Computed values

[r²SCAN] NaCl-type LaO: volume = 17.1 Å³/atom
[r²SCAN] hafnium titanium nitride Hf2TiN2 in C2/m: volume = 13.0 Å³/atom
[r²SCAN] Mg3Se2S in Cmc2_1: volume = 25.0 Å³/atom
[r²SCAN] CuGeAs2 in I-42d: volume = 21.2 Å³/atom
[r²SCAN] Zn2NCl in Pna2_1: volume = 16.9 Å³/atom
[r²SCAN] TiAl2 in I41/amd: volume = 15.7 Å³/atom; vs measured: TiAl2 (Cmmm): volume 16.09 Å³/atom (diffraction)
[r²SCAN] La2Pd4Ge3As in P4mm: volume = 19.5 Å³/atom
[r²SCAN] calcium copper germanide CaCu6Ge2 in Cmcm: volume = 15.5 Å³/atom
[r²SCAN] Ba4Te2I3 in Immm: volume = 47.7 Å³/atom
[r²SCAN] yttrium zinc silicide Y2Zn5Si in Cmcm: volume = 18.1 Å³/atom
[r²SCAN] zirconium tantalum carbide Zr3TaC4 in Pm-3m: volume = 12.5 Å³/atom
[r²SCAN] magnesium titanium nitride MgTi4N5 in I4/m: volume = 9.5 Å³/atom
[r²SCAN+rVV10] rhombohedral Sb2Se3 in R-3m: volume = 27.2 Å³/atom; vs measured: Sb2Se3 (Pnma): volume 26.92 Å³/atom (diffraction)
[r²SCAN] Mg2Ir5BeB2 in P4/mbm: volume = 12.2 Å³/atom
[r²SCAN] barium molybdenum oxide Ba3Mo2O9 in R-3m: volume = 14.1 Å³/atom
[r²SCAN] titanium nitride Ti6N5 in C2/m: volume = 10.3 Å³/atom